SCAN gives HfTa<sub>2</sub>NbN<sub>4</sub> [No. 156] (remark: doubtful: it includes the strain energy of another functional's geometry) an energy of formation of -1.0 eV per atom.
r2SCAN meta-GGA predicts that Sn<sub>6</sub>S<sub>3</sub>SeTe<sub>2</sub> [No. 12] has a density of 5.717 g/cm³, a mean distance to the nearest neighbour of 2.861 Å, a lattice constant a of 22.38 Å, a lattice constant b of 4.253 Å, a lattice constant c of 7.312 Å and a β of the conventional cell of 107.5 °.
DFT-LDA predicts that WMo<sub>3</sub>Te<sub>8</sub> [No. 187] (under uniaxial strain of -3% in the [11-20] direction) has a computed band gap of 0.5 eV.
GGA-PBEsol predicts that La<sub>2</sub>Au<sub>4</sub>CdGe [No. 166] (biaxial ε<sub>∥</sub> = +0.8%, (10-10) plane) (remark: doubtful: the k-mesh, or the interpolation on it, may be too coarse) has a density of states within about 0.2 eV of the Fermi level of 0.466 states/eV per atom.
SevenNet-l3i5 (machine-learned potential) gives rock-salt indium arsenide [No. 225] (biaxial ε<sub>∥</sub> = +1.6%, (111) plane) (remark: without LO-TO splitting) a top optical phonon of 48 cm⁻¹. Experiment gives unstrained InAs (F-43m) a highest zone-centre phonon of 221.8 cm⁻¹ (polycrystal, 295 K, micro-Raman).
PBE+D3 predicts that SnGe [No. 51] has a lowest optical phonon at the zone centre (negative if imaginary) of 48.15 cm⁻¹.
GGA-PBE predicts that Ti2Ni21C6 [Fm-3m] has an energy of formation of 0.0 eV per atom.
GGA-PBE predicts that IrPdSi<sub>2</sub> [No. 26] has a volume of 15 Å³ per atom.
RPBE predicts that rock-salt erbium antimonide (biaxial ε<sub>∥</sub> = +2%, (111) plane) (remark: doubtful: the cells may be in different spin or electronic states, so their differences needn't come from the stated change) has a net moment of 1.5 μB per atom.
r2SCAN+D4 gives antimony [No. 123] a volume of 29 Å³ per atom. As measured, Sb (R-3m) has a volume of 29.96 Å³/atom (4 K, diffraction).
GGA-PBE gives Hf<sub>3</sub>ZrO<sub>8</sub> [No. 38] a mean electron mass of 0.93 electron masses.
GGA-PBEsol gives HfNb<sub>2</sub>TiO<sub>8</sub> [No. 35] (under uniaxial strain of +3% in the [001] direction) a volume of 12 Å³ per atom.
PW91 predicts that AlGaB<sub>2</sub>N<sub>4</sub> [No. 38] (under uniaxial strain of +1% in the [001] direction) has a hole mass (harmonic mean over directions) of 0.639 m_e.
HSE06@PBE gives SnGe<sub>2</sub>Si<sub>3</sub>N<sub>8</sub> [No. 6] (biaxial ε<sub>∥</sub> = -2.4%, (001) plane) a computed smallest direct gap of 3.910 eV.
PBE+D3(BJ) predicts that WMo2ReS8 (tungsten molybdenum rhenium sulfide) [#44] (+2.4% biaxial strain in the (010) plane, other dimensions held) has an energy relative to the unstrained cell of 13.23 meV/atom and a mean in-plane stress, positive in tension of 4.988 GPa.
r2SCAN meta-GGA predicts that RuIrO4 [P-421m] (-3% biaxial strain in the (110) plane) has a lattice constant a of 4.464 Å, a lattice constant c of 6.107 Å, a density of 9.761 g/cm³, a mean distance to the nearest neighbour of 1.921 Å, a shortest distance from O to its first shell of neighbours of 1.878 Å and a longest distance from O to its first shell of neighbours of 1.994 Å.
GGA-PBEsol gives CrTiZrN<sub>3</sub> [No. 44] (biaxial ε<sub>∥</sub> = +1%, (001) plane) a density of states within about 0.2 eV of the Fermi level of 0.366 states/eV per atom, a spin polarisation near the Fermi level of -19.20 % and a largest spin moment on one atom of 2.434 μB.
rev-vdW-DF2 gives Pb<sub>2</sub>Si<sub>4</sub>C<sub>3</sub>Ge<sub>3</sub> [No. 156] (1 GPa) a volume of 18 Å³ per atom.
GGA-PBE gives FePtPdNi [No. 47] (under uniaxial strain of +2% in the [010] direction) a density of states within about 0.2 eV of the Fermi level of 0.802 states/eV per atom, a mean Fermi velocity of 3.168 10⁵ m/s, a spin polarisation near the Fermi level of -57.99 %, a largest spin moment on one atom of 3.295 μB, an energy relative to the unstrained cell of 2.921 meV/atom and a uniaxial stress, positive in tension of 3.337 GPa.
HSE06@PBE predicts that zinc telluride [No. 216] (biaxial ε<sub>∥</sub> = +2.25%, (001) plane) has a computed band gap of 2.0 eV. Experiment gives unstrained ZnTe (F-43m) a band gap of 2.28 eV (298 K).
SevenNet-0 (machine-learned potential) gives hafnium silicate [No. 3] an energy of formation of -3.1 eV per atom. Experiment gives HfSiO4 (I41/amd) a formation enthalpy of -2050 kJ/mol (powder, 298 K, drop solution calorimetry).
GGA-PBE predicts that CoNi5Cu2Al8 [Cmmm] has a volume of 12 Å³ per atom.
GGA-PBE gives BeLa2Sb2Te [P-6m2] (remark: doubtful) a mean electronic relative permittivity of 9.629 and a long-wavelength refractive index (mean over directions) of 3.103.
PBEsol+D3 predicts that CaMg<sub>2</sub>Bi<sub>2</sub> [No. 164] (under uniaxial strain of +1% in the [1-100] direction) has a volume of 29 Å³ per atom. Experimentally, unstrained CaMg2Bi2 (P-3m1) has a volume of 29.76 Å³/atom (diffraction).